Computed values

PBE+D3(BJ) gives AlB₅N₅P (No. 156) (P = 4 GPa) a volume change of -8.389 %.
PET-OMAD-S+D3(BJ) (machine-learned potential) predicts that chalcopyrite AlAgSe₂ (-4.5% (100) biaxial strain) has a lowest Γ-point phonon frequency excluding acoustic modes (imaginary reported as negative) of -31.73 1/cm.
As measured, unstrained PdMg (Pm-3m) has a volume of 15.19 Å³/atom (diffraction). AM05 predicts that CsCl-type PdMg (No. 221) (+1% uniaxial deformation along [001]) has a volume per atom of 16 Å³/atom.
In the lab, La2O3 (C-form, Ia-3) shows an optical gap of 5.6 eV (film, onset of strong absorption, UV absorption edge). r²SCAN predicts that hexagonal La₂O₃ has a calculated smallest valence-to-conduction band gap at the same k-point of 4.345 eV.
PBEsol predicts that Co₃Ge₂Se₂ (No. 166) (-2.4% uniaxial deformation along [0001]) has an electronic density of states near the Fermi level (within about 0.2 eV) of 0.663 states/eV per atom, an E_strained − E_unstrained of 5.131 meV/atom and a uniaxial tensile stress (negative in compression) of -4.962 GPa.
Measurements on TaLiO3 (R3c) find a band gap of 4.7 eV. AM05 predicts that paraelectric TaLiO₃ has a calculated energy band gap of 3.2 eV.
optB88-vdW gives perovskite-type NbRbO₃ (No. 38) (remark: without LO-TO splitting) a highest phonon wavenumber at q = 0 (without LO–TO splitting) of 625 1/cm.
SCAN gives Mg2CdZn2O5 (R3m) (+2% uniaxial strain along [11-20]) a calculated smallest valence-to-conduction band gap at the same k-point of 0.998 eV.
r²SCAN gives La₂BeSb₂Se (No. 187) a volume per atom of 36 Å³/atom.
PBEsol gives TlZnGd (No. 194) (+1.6% (0001) biaxial strain) an out-of-plane strain ε_⊥ for the (0001) orientation of -1.609 %.
GFN1-xTB (tight binding) predicts that Mo3WSe8 (Pmm2) (-1.5% biaxial strain in the (010) plane) has a hole conductivity effective mass (directional harmonic mean) of 1.128 m₀, an E_strained − E_unstrained of 4.737 meV/atom and a half-trace of the in-plane stress tensor (compression negative) of -2.604 GPa.
PBE gives Nb₂VTaO₁₀ (No. 1) (-1.5% (010) biaxial strain) a distance from niobium to the furthest atom in its first coordination sphere of 2.226 Å and an out-of-plane strain ε_⊥ for the (010) orientation of 1.529 %.
PBE+D3 predicts that AlGaInSb₃ (No. 44) (+1% uniaxial deformation along [001]) has an E_strained − E_unstrained of 0.458 meV/atom and a uniaxial tensile stress (negative in compression) of 0.472 GPa.
PBEsol predicts that CdMg4S3Se2 (R3m) has a K_0 of 54 GPa.
rigid-ion Morse (force field) predicts that B1 ZnO (under biaxial strain of +4.5% in the (001) plane, other dimensions fixed) has an E_strained − E_unstrained of 41.26 meV/atom and a half-trace of the in-plane stress tensor (compression negative) of 13.88 GPa.
PW91 gives ZrTe2 (P-3m1) an electronic density of states near the Fermi level (within about 0.2 eV) of 0.336 states/eV per atom and a Fermi-surface average of v_F of 5.275 10⁵ m/s.